We ran PET-OMat-S (machine-learned potential) on Ta2O4Se (space group C2/m) (at 6 GPa) and found that its atomic volume is 20.4 Å^3/atom. We ran PBE on ErMnGe (space group Pnma, no. 62) and found that its atomic volume is 18.9 Å^3/atom. In the lab, it shows a volume of 19.19 Å³/atom (diffraction). When Ni2PF (space group R-3m, no. 166) is calculated with CHGNet 0.3.0 (machine-learned potential), the atomic volume is 11.0 Å^3/atom. When YSc2AlN4 (space group I4/mmm, no. 139) (uniaxially strained by +2% along [100]) is calculated with PBEsol, the atomic volume is 11.6 Å^3/atom. When InGaPAs (space group Cm) (+0.75% uniaxial strain along [010]) is calculated with PET-OMAD-S (machine-learned potential), the atomic volume is 24.0 Å^3/atom. When RuCoAl2 (space group I4mm, no. 107) is calculated with MACE-MPA-0 (machine-learned potential), the atomic volume is 12.7 Å^3/atom. We ran GFN1-xTB (tight binding) on MoWS4 (space group P-6m2, no. 187) ((0001) in-plane biaxial strain of -0.5%) (remark: doubtful: it relaxed to a cell whose proportions differ from the given one's by over 8%) and found that its atomic volume is 17.2 Å^3/atom. When Hf3Co3Ge2Si (space group P-6, no. 174) is calculated with PET-OMat-S (machine-learned potential), the atomic volume is 15.0 Å^3/atom.